First-principles data

[r²SCAN] Sc2O2S (P63/mmc), (10-10) surface: surface energy = 0.93 J/m2
[r2SCAN+rVV10] monoclinic ScHf3S6 (#12): density = 6.50 g/cm³, energy above competing phases = 15 meV/atom, cohesive energy = 6.16 eV/atom, states at Fermi level = 0.46 per eV per atom
[r²SCAN] cubic ScHf3O (#221), (221) slab: surface energy = 1.75 J/m2
[r2SCAN+rVV10] PtTe2Cl6 (P-1): energy of formation = -0.68 eV/atom
[GW (G0W0@HSE06)] trigonal GeSb4Se7 (#164), start: HSE06: calculated band gap = 0.52 eV
[r²SCAN] orthorhombic SrCd4Ge2 (#65): density = 7.02 g/cm³, energy above competing phases = 20 meV/atom, cohesive energy = 2.23 eV/atom, states at Fermi level = 0.23 per eV per atom
[derived from HSE06, and from the study of self-trapping (r2SCAN, with the carrier's self-interaction removed), with any spin-orbit correction] pyroxene CaZnGe2O6: calculated band gap, with any spin-orbit shift, less the depth of the self-trapped hole's level = 3.33 eV
[r²SCAN] trigonal Ca2MgO3 (#164), (10-12) slab: ionization energy = 4.43 eV
[an optimally tuned hybrid with spin-orbit coupling] hexagonal BaSn3O4 (#190): calculated band gap = 3.12 eV
[PBEsol] post-perovskite CaRhO3: density = 5.81 g/cm³, energy above competing phases = -26 meV/atom, states at Fermi level = 0.35 per eV per atom
[RPBE] NaSn2S3 (Immm), (101) surface (remark: perhaps lowered by a distortion): surface energy = 0.07 J/m2
[r²SCAN] alpha-samarium(III) sulfide (#62): density = 5.73 g/cm³, energy above competing phases = -47 meV/atom; vs experiment: density 5.87 g/cm³ (type A)
[r2SCAN+rVV10] La3Zn11 (Immm), (110) surface: surface energy = 1.32 J/m2
[r2SCAN+rVV10] half-Heusler LiMgBi (F-43m): shear modulus = 26 GPa, Young's modulus = 62 GPa
[r²SCAN] monoclinic CrTiSe4 (#10): volume = 22.1 Å³/atom
[RPBE] trigonal Ti2Re (#164): adsorption energy of H by RPBE = -0.84 eV
[r²SCAN] cubic Sc3GaO6 (#206), (111) slab: surface energy = 1.04 J/m2
[HSE06+D3] orthorhombic AsSO4F3 (#19): volume = 12.6 Å³/atom
[G0W0@r2SCAN (with r2SCAN's spin-orbit coupling added)] tetragonal CsTlSe (#129): calculated least direct gap by G0W0 with spin-orbit coupling = 1.97 eV, calculated excess of the least direct gap over the band gap by G0W0 with spin-orbit coupling = 0.00 eV
[r²SCAN] Fe2Co5Ni5 (P4/mmm): largest atomic moment = 3.08 μB, magnetisation = 1.66 T, size of the spin polarisation at Fermi level = 58 %, lead of parallel spins over the best other order = 38 meV per magnetic atom
[r²SCAN] triclinic Fe3Al3Sn2 (#2), (001) slab: work function = 4.29 eV
[r2SCAN+rVV10] tetragonal S2O5F2 (#114): calculated least direct gap = 6.69 eV
[r2SCAN+rVV10] monoclinic palladium nitrate (Pd(NO3)2) (#14): volume = 11.7 Å³/atom
[a search for other structures (r2SCAN+U, from learned potentials' guesses)] rhombohedral V3MoO6 (#146): height above the crystal of the lowest other structure that a search finds = -16 meV per atom
[r²SCAN] hexagonal WNiP2 (#194), (0001) slab, non-spin-polarized: work function = 4.54 eV
[HSE06 with spin-orbit coupling where it matters, at 300 K] Ti3GeO8 (Immm): density-of-states mass of the electrons in HSE06 = 1.41 mₑ
[r²SCAN] monoclinic manganese tetraboride (MnB4) (#14), non-spin-polarized: energy of formation = -0.23 eV/atom
[optB86b-vdW] 2H-TaSe2 (P63/mmc): volume = 22.2 Å³/atom; vs experiment: volume 21.58 Å³/atom (diffraction)
[HSE06] Ga3O3N (R-3m): calculated least direct gap = 3.44 eV, calculated band gap with spin-orbit coupling = 3.44 eV, density = 6.28 g/cm³, energy above competing phases = 54 meV/atom
[r2SCANh] rhombohedral Zn8Ga15RuO32 (#166): density = 6.29 g/cm³, energy above competing phases = 6 meV/atom
[the study of adsorption in HSE06 (starting from r2SCAN's structures)] monoclinic Cs2SiSe4 (#12), (11-1) slab: adsorption energy of H by HSE06 = 0.84 eV
[r²SCAN] orthorhombic ZrCuGe (#62): energy of formation = -0.64 eV/atom